NiPtAl₂ in #225
functional: r²SCAN
net moment: 0.00 μB per atom

Co₂P₂O₇ in #14
functional: r2SCAN+U
volume: 10.8 Å³ per atom
measured: volume = 10.99 Å³/atom (173 K, diffraction)

PrBr2Cl in P21/m
functional: r2SCAN+rVV10, averaged at 300 K
mean hole mass: 2.30 mₑ

PbNi₆O₇ in #129
functional: r2SCAN+U
computed least direct gap: 1.51 eV

Rh₃Ta₄O₁₂ in #71
functional: r²SCAN
shear modulus: 63 GPa
Young's modulus: 175 GPa

HgAl₂SiAs₄ in #121
functional: r2SCAN+rVV10
binding energy of a hydrogen-like donor: 10.9 meV
orbital radius of a hydrogen-like donor: 48.2 Å
static permittivity that screens a point charge: 13.4

LaHfTaO6 in Pmc21
functional: r²SCAN
computed least direct gap: 4.33 eV

Pb₃CdRu₄O₁₄ in #166
functional: r2SCAN+U
density: 8.45 g/cm³
energy above competing phases: -6 meV/atom
states at Fermi level: 0.04 per eV per atom

Ho₂Cu₃ScO₆ in #193
functional: r²SCAN
shear modulus: 41 GPa
Young's modulus: 111 GPa

(10-1)-oriented HfTi₂O₆ surface in #12
functional: r2SCAN+rVV10
surface energy: 1.09 J/m²

BiSc₂GaAl₄O₁₂ in #59, spin-unpolarized
functional: r²SCAN
energy of formation: -2.97 eV per atom

β-ZnB₄O₇
functional: r²SCAN
net moment: 0.00 μB per atom

Hf₃AsN₃ in #12
functional: r2SCAN, harmonic
lowest optical phonon at Γ (negative if imaginary) by r2SCAN: 62 cm⁻¹
highest phonon at Γ without the LO shift by r2SCAN: 752 cm⁻¹
lowest phonon among the waves that double the cell (negative if imaginary) by r2SCAN: 36 cm⁻¹
most imaginary phonon (negative, or 0 if there is none) by r2SCAN: 0 cm⁻¹
top of the phonon spectrum by r2SCAN: 762 cm⁻¹
mean phonon frequency by r2SCAN: 311 cm⁻¹

NbPdBe₇ in #166
functional: r2SCAN+rVV10
remark: the magnetic order is undecided
net moment: 0.02 μB per atom

(010)-oriented Cd₃TeS₂ surface in #43
functional: the study of adsorption in HSE06 (starting from r2SCAN+rVV10's structures)
adsorption energy of CO by HSE06: -0.14 eV

CsAsSeS₅ in #62
functional: r2SCAN+rVV10
computed least direct gap: 1.51 eV